Computed values

1. ordered Sr₀.₂₅Ca₀.₇₅SnO₃ (Pm), In incorporated on the Sn sublattice (site 2 of 2), 1 in 8: TPSS (remark: doubtful: it includes the strain energy of another functional's geometry) substitution energy E_sub 2.8 eV
2. CrIr₅ (P-62m): SevenNet-l3i5 (machine-learned potential) V/N 14 A^3/atom
3. Fe₄Zn₃(001) surface (I4/mmm), 10.0 Å film: WC E_vac − E_F 3.1 eV
4. AgCd₂GaO₄ (I-42m), Cl incorporated on the O sublattice, 1 in 16: GGA-PBEsol electronic density of states near the Fermi level (within about 0.4 eV) 0.053 states/eV per atom
5. TbRh₂Ge₂ (I4/mmm): GGA-PBEsol net spin moment 1.2 μ_B/atom; vs measured: saturation moment per atom 1.76 μB (in a saturating field, 1.5 K, extraction magnetometry)
6. Ca₅Mg (P-6m2), neutral interstitial H, 24-atom cell: r²SCAN largest atomic shift in the host crystal 0.287 Å
7. ScAu3 (Pmmn), (001) surface, 14.9 Å film: DFT-LDA E_vac − E_F 4.8 eV
8. InGa₆As₇ (R3m), neutral vacancy on the Ga sublattice (site 4 of 6), 42-atom cell: TASK (remark: doubtful: the moment doesn't fit the electron count, so bands are partly filled on this k-mesh) net spin magnetic moment per cell 1.482 μ_B, largest local magnetic moment (spin contribution) 0.167 μ_B
9. NiCuZnAl (P4mm), Pb substituting for Al, 1 in 8: HSE electronic density of states near the Fermi level (within about 0.4 eV) 0.260 states/eV per atom
10. Ga₅AlP₄As₂ (Cm): GGA-PBEsol directionally averaged hole effective mass (harmonic mean) 0.192 m_e, G_H 48.43 GPa, isotropic Young's modulus in the Voigt–Reuss–Hill (VRH) scheme 120.8 GPa, Poisson's ratio (Voigt–Reuss–Hill average) 0.247, Vickers hardness H_V from an empirical formula 7.314 GPa
11. xifengite (Fe₅Si₃): SCAN+rVV10 electronic density of states near the Fermi level (within about 0.4 eV) 0.665 states/eV per atom, spin polarization around the Fermi energy -55.26 %, largest local magnetic moment (spin contribution) 2.138 μ_B; vs measured: ordered moment 1.55 μB (D8_8 (Mn5Si3 type), for Fe, 0 K, 6g site)
12. FeRhCo₂(100) surface (I-4m2), 7.2 Å film: HSE (remark: doubtful: it includes the strain energy of another functional's geometry) surface energy σ 1.9 J/m²